Calculated properties

With r2SCAN+rVV10, we obtain for Tl₂TeBr₆ (P4/mnc) a mean atomic volume of 32.4 Å3/atom. In the lab, it shows a volume of 33.10 Å³/atom (diffraction).
With r2SCAN+U, we obtain for Mn5O8 (R-3m) a mean atomic volume of 11.9 Å3/atom. In experiments on Mn5O8 (C2/m), the volume is 10.42 Å³/atom (diffraction).
Calculations on Pb7Te6I2 (P1) with DFT (PBEsol) yield a mean atomic volume of 35.9 Å3/atom.
Calculations on UMgRh2 (Fm-3m) with r2SCAN meta-GGA yield a mean atomic volume of 17.7 Å3/atom.
With r2SCAN+rVV10, we obtain for KBeH₃ (P2₁2₁2₁) a mean atomic volume of 13.0 Å3/atom. Experimentally, KBeH3 (P21/c) has a volume of 16.82 Å³/atom (diffraction).
Calculations on KIr₂O₆ (Fd3̄m) with DFT (PBE) yield a mean atomic volume of 14.5 Å3/atom.
With r2SCAN meta-GGA, we obtain for (NH₄)₂CsCr(O₂)₄ (I4̄2m) a mean atomic volume of 10.2 Å3/atom. In the lab, it shows a volume of 10.12 Å³/atom (173 K, diffraction).
Calculations on Li₂Pt₂Al₃Sn (R3m) with r2SCAN meta-GGA yield a mean atomic volume of 14.9 Å3/atom.
With r2SCAN+rVV10, we obtain for SrCu₂O₂ (I4₁/amd) a mean atomic volume of 14.3 Å3/atom.
With DFT (PBE), we obtain for alpha-MnAs (P63/mmc) a mean atomic volume of 15.9 Å3/atom. Experiment gives MnAs (Pnma) a volume of 16.73 Å³/atom (diffraction).
Calculations on Ba₄Fe₄O₉ (P2/m) with r2SCAN+U yield a mean atomic volume of 15.6 Å3/atom.
Calculations on La2NiMnO6 (P21/c) with r2SCAN+U yield a mean atomic volume of 11.7 Å3/atom.
Calculations on TaVMo2C4 (P-3m1) with r2SCAN meta-GGA yield a mean atomic volume of 10.2 Å3/atom.
Calculations on VP2O7 (P21) with r2SCAN meta-GGA yield a mean atomic volume of 12.6 Å3/atom. In experiments on VP2O7 (P21), the volume is 12.38 Å³/atom (diffraction).
Calculations on Sr₂PO₃F₃ (Cc) with r2SCAN meta-GGA yield a mean atomic volume of 13.9 Å3/atom.
Calculations on SrZnBiSb (Pnma) with r2SCAN meta-GGA yield a mean atomic volume of 29.2 Å3/atom.
With r2SCAN+U, we obtain for ThV₂O₆ (Cmmm) a mean atomic volume of 12.1 Å3/atom.
With r2SCAN meta-GGA, we obtain for V₂B (Cmcm) a mean atomic volume of 10.5 Å3/atom.
Calculations on Heusler Co₂ZrAl with r2SCAN meta-GGA yield a mean atomic volume of 14.1 Å3/atom.
Calculations on CaMnIrO6 (P21) with r2SCAN+rVV10 yield a mean atomic volume of 11.1 Å3/atom.
With r2SCAN+U, we obtain for NiCr(BO₃)₂ (P1) a mean atomic volume of 9.3 Å3/atom.
With r2SCAN meta-GGA, we obtain for Na₂TiF₆ (Fddd) a mean atomic volume of 12.6 Å3/atom. In the lab, Na2TiF6 (P-3m1) shows a volume of 13.93 Å³/atom (diffraction).
With r2SCAN+U, we obtain for LiGdW₂O₈ (P2/c) a mean atomic volume of 11.7 Å3/atom.
With r2SCAN+rVV10, we obtain for K₄GaF₅ (P1) a mean atomic volume of 18.1 Å3/atom.